Compound  Symmetry  System  Functional  Remark  Result  experiment
Ag₂BrI  -  2D sheet, bilayer, 180° twist, I above a hollow site  HSE06@PBE  doubtful  ionisation energy 6.78 eV  -
Ni6SiGe  Fm-3m  1 + 1 superlattice  PBEsol  -  E_f -0.43 eV/atom  -
MnCo₂  Fmmm  -  PET-OMat-S (machine-learned potential)  -  Debye temperature from elastic constants 371.2 K  -
Au2InSn  P-6m2  1 + 1 superlattice  PBEsol  -  near-Fermi-level density of states (DOS, window half-width ≈ 0.4 eV) 0.330 states/eV per atom; modulus of rigidity (Hill average) 22.58 GPa; E_VRH 62.60 GPa; maximum zone-centre phonon frequency ω_max of the modelled cell 155.5 cm⁻¹; ν (Hill average) 0.387; vL (polycrystal) 3.213 km s⁻¹  -
HfNb₂  Cmcm  -  r²SCAN  -  near-Fermi-level density of states (DOS, window half-width ≈ 0.4 eV) 1.277 states/eV per atom  -
E-phase TiNiSi  -  -  r²SCAN  -  a-axis lattice constant 6.127 Å; lattice constant b 3.642 Å; c 6.968 Å; ρ_calc 5.752 g cm⁻³; average nearest-neighbor distance 2.384 Å; mean bond length at the Si site for 9-fold coordination 2.471 Å  a = 6.148, b = 3.67, c = 7.017 Å (diffraction, on the paper's own axes)
LaWN₂  P4/mmm  -  r²SCAN  -  E_f -1.18 eV/atom  -
AgAlCl₃I  P1  -  PBEsol  doubtful  harmonic mean of the directional hole effective masses 1.871 mₑ  -